Simulation summary

1. Heusler InMnNi₂, -1.6% (001) biaxial strain: DFT-PBE magnetic moment per atom 1.06 μB/atom [expt.: unstrained InMnNi2 (Fm-3m): saturation moment per atom 1.1 μB (powder, ground-state spontaneous magnetisation)]
2. α-caesium lead triiodide: DFT-PBE electron band mass 0.18 m_0
3. TaVBa₂O₆ (space group P4/mmm): DFT (LDA) D(E) averaged from about 0.2 eV below to about 0.2 eV above E_F 0.304 states/eV per atom, spin polarisation of the electronic states near the Fermi level 30.44 %, maximum atom-resolved spin moment 1.238 Bohr magnetons
4. NiPtFeCr (space group Pmm2), +1.5% (100) biaxial strain: DFT (r2SCAN) maximum first-shell bond length around iron 2.860 Å, lattice strain Δd/d_0 of the (100) planes -0.837 %